Task: estimate the PET-OMAD-S (machine-learned potential) result for RbMgH2F (P4/mmm) (+2.25% uniaxial strain along [110]).
Answer: average volume per atom 13.7 Å3/atom

Q: What does optB88-vdW give for ordered Hf<sub>0.5</sub>Zr<sub>0.5</sub>Au (P4mm, no. 99)?
A: The average volume per atom is 19.8 Å3/atom.

Task: estimate the WC result for Ga2AlAs3 (I-4m2).
Answer: average volume per atom 23.0 Å3/atom

Task: estimate the HSE06 hybrid DFT result for Be2 Se4 Te1 Zn3 (R3m, no. 160) (-1% biaxial strain in the (11-20) plane).
Answer: average volume per atom 21.5 Å3/atom

Task: estimate the r2SCAN meta-GGA result for Ru2PtAl3 (Cmmm) (at 1.5 GPa).
Answer: average volume per atom 13.4 Å3/atom

Task: estimate the SG4 result for BaAsF (Cmcm).
Answer: average volume per atom 23.1 Å3/atom

Task: estimate the DFT-LDA result for P1 S3 Zn1 (C2/m, no. 12).
Answer: average volume per atom 18.6 Å3/atom

Q: What does DFT (PBEsol) give for zinc blende beryllium selenide (F-43m, no. 216)?
A: The average volume per atom is 16.9 Å3/atom.

Q: What does DFT (PBEsol) give for ordered Ge<sub>0.3</sub>Si<sub>0.7</sub> (Imm2, no. 44) (+1% uniaxial strain along [010])?
A: The average volume per atom is 20.9 Å3/atom.

Task: estimate the HSE06 hybrid DFT result for C1 Nb2 Si1 (Imm2, no. 44).
Answer: average volume per atom 13.0 Å3/atom

Task: estimate the DFT (PBEsol) result for Cs1 Rh1 Se2 (R-3m, no. 166).
Answer: average volume per atom 24.6 Å3/atom

Task: estimate the WC result for In2 Zn1 (I4/mcm, no. 140).
Answer: average volume per atom 21.7 Å3/atom

Q: What does DFT (PBEsol) give for In5Al2As7 (R3m)?
A: The average volume per atom is 26.6 Å3/atom.

In the lab, GaSe (P63/mmc) shows a volume of 24.13 Å³/atom (diffraction).
Task: estimate the PET-OMat-S+D3(BJ) (machine-learned potential) result for beta-gallium(II) selenide (P6<sub>3</sub>/mmc, no. 194).
Answer: average volume per atom 24.6 Å3/atom

Task: estimate the r2SCAN+rVV10 result for Be1 Hg5 Se2 Te4 (P3m1, no. 156).
Answer: average volume per atom 30.7 Å3/atom

Task: estimate the DFT-LDA result for Ir1 Nb1 Pb1 (F-43m, no. 216).
Answer: average volume per atom 20.2 Å3/atom

Task: estimate the SevenNet-l3i5 (machine-learned potential) result for Co4 Ni1 Sc5 (P4/mmm, no. 123).
Answer: average volume per atom 15.4 Å3/atom

Q: What does HSE06+D3(BJ) give for Mo3 Nb1 Se8 (P-6m2, no. 187)?
A: The average volume per atom is 19.2 Å3/atom.

Experiment gives SnO2 (P42/mnm) a volume of 11.91 Å³/atom (diffraction).
Q: What does vdW-DF-cx give for SnO2 (Ibam)?
A: The average volume per atom is 17.6 Å3/atom.

Task: estimate the DFT-LDA result for Al6 Hf1 Ru3 Ti2 (Imm2, no. 44).
Answer: average volume per atom 14.3 Å3/atom

Q: What does WC give for Sn1 Ti3 (Pm-3m, no. 221) (+0.8% biaxial strain in the (001) plane)?
A: The average volume per atom is 17.4 Å3/atom.

Q: What does r2SCAN+rVV10 give for Sn2TeSe4S2 (C2)?
A: The average volume per atom is 26.0 Å3/atom.

Task: estimate the DFT (PBEsol) result for ordered Ba<sub>0.25</sub>Sr<sub>1.75</sub>Au (P3m1, no. 156).
Answer: average volume per atom 41.2 Å3/atom

Experimentally, KN3 (I4/mcm) has a volume of 16.62 Å³/atom (diffraction).
Q: What does HSEsol give for potassium azide (R-3m, no. 166)?
A: The average volume per atom is 20.0 Å3/atom.